First-principles data

At the rev-vdW-DF2 level, cubic HfSrO3 (space group Pm-3m) (remark: without LO-TO splitting) shows a highest zone-center phonon frequency of 558 cm⁻¹.
At the PW91 level, NaAs (space group P4/mmm) shows a density of states within about 0.2 eV of the Fermi level of 0.294 states/eV per atom and a mean Fermi velocity of 11.03 10⁵ m/s.
According to PBE, NbFeBa2O6 (space group Amm2) (spins alternating (100) planes) has a net magnetic moment of 0.00 μB per atom.
According to PBE, ZrGeO4 (space group P-4m2) (at 12 GPa) (remark: doubtful) has a hole mass (harmonic mean over directions) of 2.080 m_e.
At the rev-vdW-DF2 level, Bi2Pd2Ba (space group P4/mmm) shows a density of states within about 0.2 eV of the Fermi level of 0.648 states/eV per atom.
At the PBE level, Rb2MoO4 (space group C2/m) (+1% uniaxial strain along [100]) (remark: doubtful) shows a mean electron effective mass of 2.07 electron masses.
At the PBEsol level, gamma-CuBr (space group F-43m) shows a density of 5.455 g/cm³, a mean distance to the nearest neighbour of 2.421 Å, a lattice constant a of 5.590 Å and a mean distance from the Br site to its 4 nearest neighbours of 2.421 Å. As measured, CuBr (F-43m) has a density of 5.1 g/cm³ and a = 5.681 Å (zinc blende).
According to PBE, CuSbTe2 (space group R3m) (at 4 GPa) has a density of states within about 0.2 eV of the Fermi level of 0.546 states/eV per atom and a mean Fermi velocity of 6.727 10⁵ m/s.
According to PBE, TiLu2LaO6 (space group P3m1) has a density of 8.087 g/cm³, a mean distance to the nearest neighbour of 2.206 Å, a lattice constant a of 3.627 Å, a lattice constant c of 11.40 Å and a mean distance from the Ti site to its 4 nearest neighbours of 2.092 Å.
According to SevenNet-l3i5 (machine-learned potential), ZnMn2CdTe4 (space group R3m) (+1.6% uniaxial strain along [11-20], other dimensions held) has an energy relative to the unstrained cell of 1.374 meV/atom and a uniaxial stress, positive in tension of 0.844 GPa.
At the PW91 level, ZrSiO4 (space group F-43m) shows a volume of 23.7 Å³ per atom. Experimentally, ZrSiO4 (I41/amd) has a volume of 10.88 Å³/atom (diffraction).
According to r²SCAN, SnGeSi2O8 (space group Pmmm) (remark: doubtful: it includes the strain energy of another functional's geometry) has a formation energy of -2.29 eV per atom.
At the r²SCAN level, In2GaAlO6 (space group Cm) shows a formation energy of -2.13 eV per atom.
At the SevenNet-l3i5 (machine-learned potential) level, Pt3PdSiGe3 (space group Pm) (+0.8% biaxial strain in the (010) plane) shows a volume of 16.5 Å³ per atom.
At the AM05 level, V2C (space group P-3m1) shows a density of states within about 0.2 eV of the Fermi level of 0.515 states/eV per atom and a mean Fermi velocity of 2.126 10⁵ m/s.
According to HSE06@PBE, K2SeBr6 (space group Fm-3m) (+2% uniaxial strain along [111], other dimensions held) has a calculated smallest direct gap of 2.762 eV.